{"formula": "Mn2Ti3O8", "sg": "P4332", "xc": "HSE06", "V/N [Å³/atom]": 11.9}
{"formula": "monoclinic K4Sc14S21 (potassium scandium sulfide)", "sg": "C2/m", "xc": "PBEsol", "V/N [Å³/atom]": 21.9}
{"formula": "tetragonal SrIn2GeN4", "sg": "I-42m", "xc": "r2SCAN+rVV10", "V/N [Å³/atom]": 14.5}
{"formula": "hexagonal InHf4N3 (indium hafnium nitride)", "sg": "P63/mmc", "xc": "r2SCAN", "V/N [Å³/atom]": 14.1}
{"formula": "orthorhombic GeS2", "sg": "Ibam", "xc": "r2SCAN", "V/N [Å³/atom]": 28.3, "observed": "GeS2 (I-42d): volume = 22.88 Å³/atom (diffraction)"}
{"formula": "triclinic Mg4Fe7V(SO4)8F8", "sg": "P-1", "xc": "r2SCAN+U", "V/N [Å³/atom]": 12.1}
{"formula": "monoclinic Cu2O (copper oxide)", "sg": "P21/m", "xc": "r2SCAN+U+rVV10", "V/N [Å³/atom]": 12.7, "observed": "Cu2O (Pn-3m): volume = 12.97 Å³/atom (diffraction)"}
{"formula": "trigonal Th2O2Se", "sg": "P-3m1", "xc": "r2SCAN", "V/N [Å³/atom]": 19.3}
{"formula": "triclinic TiNi15Cu14H16 (titanium nickel copper hydride)", "sg": "P1", "xc": "r2SCAN", "V/N [Å³/atom]": 8.0}
{"formula": "monoclinic GdTiNbO6 (gadolinium titanium niobium oxide)", "sg": "P21/c", "xc": "HSE06", "V/N [Å³/atom]": 13.1}
{"formula": "monoclinic NaNbS6 (sodium niobium sulfide)", "sg": "Cc", "xc": "r2SCAN+rVV10", "V/N [Å³/atom]": 21.4}
{"formula": "orthorhombic Be2SiS2Cl4", "sg": "Ibam", "xc": "r2SCAN", "V/N [Å³/atom]": 24.9}
{"formula": "trigonal BiSc2ZrS2 (bismuth scandium zirconium sulfide)", "sg": "P-3m1", "xc": "r2SCAN", "V/N [Å³/atom]": 20.4}
{"formula": "tetragonal KSc2OTe2", "sg": "P4/mmm", "xc": "r2SCAN", "V/N [Å³/atom]": 25.7}
{"formula": "orthorhombic Ti-Co-Pd compound Ti2CoPd5", "sg": "Pmmm", "xc": "r2SCAN", "V/N [Å³/atom]": 14.3}
{"formula": "CsRa2Nb3O10", "sg": "P4/mmm", "xc": "r2SCAN", "V/N [Å³/atom]": 16.1}
{"formula": "tetragonal CaZn(CO3)2", "sg": "P-4", "xc": "PBE0", "V/N [Å³/atom]": 16.5}
{"formula": "monoclinic NaLiRh5CuAu4In20", "sg": "Cm", "xc": "r2SCAN", "V/N [Å³/atom]": 21.1}
{"formula": "hexagonal Hf3Zr7TlC9Sb", "sg": "P-6m2", "xc": "r2SCAN", "V/N [Å³/atom]": 14.8}
{"formula": "trigonal Hf10B5Se6", "sg": "P-3m1", "xc": "r2SCAN", "V/N [Å³/atom]": 17.9}
{"formula": "hexagonal CuWN2 (copper tungsten nitride)", "sg": "P63/mmc", "xc": "r2SCAN", "V/N [Å³/atom]": 11.3}
{"formula": "rhombohedral MgB (magnesium boride)", "sg": "R-3m", "xc": "r2SCAN", "V/N [Å³/atom]": 12.6}
{"formula": "triclinic (NH4)3CuAl4(NH3)F16", "sg": "P1", "xc": "r2SCAN+rVV10", "V/N [Å³/atom]": 8.3}
{"formula": "orthorhombic Ti2BC", "sg": "Cmcm", "xc": "LDA", "V/N [Å³/atom]": 10.1}
{"formula": "tetragonal TlBa4Ti2Ta3O16", "sg": "P4/mmm", "xc": "r2SCAN+rVV10", "V/N [Å³/atom]": 14.2}
{"formula": "triclinic GdSn2NbV8O28", "sg": "P-1", "xc": "r2SCAN", "V/N [Å³/atom]": 16.7}
{"formula": "monoclinic Mg2HgAl2Se6 (magnesium mercury aluminum selenide)", "sg": "C2", "xc": "r2SCAN", "V/N [Å³/atom]": 26.3}
{"formula": "monoclinic (H3O)3Cd3(HCl)3I6ClF2", "sg": "Cm", "xc": "r2SCAN", "V/N [Å³/atom]": 20.8}
{"formula": "Ni3CuGa6", "sg": "P3m1", "xc": "r2SCAN", "V/N [Å³/atom]": 13.8}
{"formula": "hexagonal NbRe2N2 (niobium rhenium nitride)", "sg": "P63/mmc", "xc": "r2SCAN", "V/N [Å³/atom]": 11.2}
{"formula": "orthorhombic AlV2O4 (aluminum vanadium oxide)", "sg": "Pmma", "xc": "r2SCAN", "V/N [Å³/atom]": 10.2, "observed": "AlV2O4 (Fd-3m): volume = 9.82 Å³/atom (diffraction)"}
{"formula": "monoclinic GaAlS2 (gallium aluminum sulfide)", "sg": "C2/c", "xc": "r2SCAN+rVV10", "V/N [Å³/atom]": 23.3}